compound & space group & case & experimental value & functional & remark & result \\
\hline
rhombohedral Ag$_3$AsO$_4$ (silver(I) arsenate) & R3c & -0.5% uniaxial strain along [11-20] & unstrained Ag3AsO4 (P-43n): band gap 1.6 eV (powder) & optPBE-vdW & doubtful: the gap is so narrow that the bands may be crossed or inverted & computed band gap 0.13 eV \\
tetragonal ordered ZrVSi$_{0.5}$Ge$_{0.5}$ & I4mm & - & - & PET-OMat-S (machine-learned potential) & - & shear modulus (Hill average) 73.52 GPa; Young's modulus (Hill average) 189.2 GPa; elastic constant C11 194.3 GPa; elastic constant C12 152.5 GPa; elastic constant C13 87.90 GPa; elastic constant C33 288.6 GPa \\
FeNiAu2 & P4mm & - & - & GGA-PBEsol & - & volume 14.1 Å³/atom \\
trigonal ZrPtSnSe$_6$ & P3m1 & - & - & HSE & doubtful: it includes the strain energy of another functional's geometry & formation energy -0.79 eV/atom \\
trigonal Pt$_2$ZnGe$_2$ & P-3m1 & - & - & r²SCAN & - & density of states within about 0.2 eV of the Fermi level 0.392 states/eV per atom; elastic constant C11 84.97 GPa; elastic constant C12 209.5 GPa; elastic constant C13 124.3 GPa; elastic constant C33 178.2 GPa; elastic constant C44 11.81 GPa \\
monoclinic Ag$_2$CdSnSTe$_3$ & Cc & - & - & PET-OMAD-S (machine-learned potential) & - & formation energy -0.18 eV/atom \\
tetragonal ZrPd & P4/nmm & on the lattice of NbPd & - & PET-MAD-S 1.6 (machine-learned potential) & - & bulk modulus 170 GPa \\
hexagonal WTe$_2$ (tungsten ditelluride) & P-6m2 & - & - & LDA & - & computed smallest direct gap 0.982 eV \\
tetragonal ScPt$_2$Ag & P4/mmm & - & - & r²SCAN & - & lattice constant a 4.118 Å; lattice constant c 3.859 Å; density 13.78 g/cm³; mean distance to the nearest neighbour 2.822 Å \\
tetragonal SrAu$_3$Pb & P4/nmm & - & - & HSE & - & formation energy -0.36 eV/atom \\
rhombohedral Eu$_3$HgSTe$_3$ & R3m & +3% biaxial strain in the (11-20) plane & - & r²SCAN & - & net magnetic moment 2.62 μB/atom \\
tetragonal NpAsS & P4/nmm & +0.5% biaxial strain in the (001) plane & - & HISS & - & computed band gap 0.00 eV \\
monoclinic Au$_2$InSeS$_2$ & Cc & - & - & PET-OMAD-S (machine-learned potential) & - & volume 22.4 Å³/atom \\
triclinic C$_5$H$_{12}$Cl$_2$N$_4$OZn & P-1 & at 3 GPa & - & rVV10 & without LO-TO splitting & highest zone-center phonon frequency 3430 cm-1 \\
tetragonal ordered Rb$_{0.5}$K$_{0.5}$P$_3$ & P4/nbm & - & - & PET-MAD-S 1.6 (machine-learned potential) & - & volume 32.7 Å³/atom \\
tetragonal Au$_3$In$_4$Sn & P4mm & on the lattice of Cu3In4Sn & - & rev-vdW-DF2 & doubtful & density of states within about 0.2 eV of the Fermi level 0.387 states/eV per atom \\
rhombohedral ZrNb$_2$WC$_4$ & R3m & - & - & r²SCAN & - & formation energy -0.59 eV/atom \\
cubic Rb$_3$TaS$_4$ & I-43m & on the lattice of Rb3TaSe4 & - & HSE03 & - & computed smallest direct gap 3.352 eV \\
Hf2PtSi2 & Immm & - & - & GGA-PBEsol & - & bulk modulus 188 GPa \\
cubic SnO$_2$ (tin dioxide) & Fd-3m & -3.6% uniaxial strain along [110], other dimensions held & - & SevenNet-0 (machine-learned potential) & - & energy relative to the unstrained cell 9.823 meV/atom; uniaxial stress, positive in tension -5.812 GPa \\
cubic FeIrPtGa & F-43m & - & - & GGA-PBEsol & without LO-TO splitting & highest zone-center phonon frequency 209 cm-1 \\
rhombohedral Ba$_4$BiO$_6$ & R-3c & -1.2% biaxial strain in the (10-10) plane & - & r²SCAN & - & volume 18.9 Å³/atom \\
monoclinic Au$_4$Ag$_2$In$_3$ & C2/m & - & - & GGA-PBEsol & - & bulk modulus 95 GPa \\
hexagonal In$_2$CoSn & P6$_3$/mmc & - & - & r²SCAN & doubtful & formation energy 0.23 eV/atom \\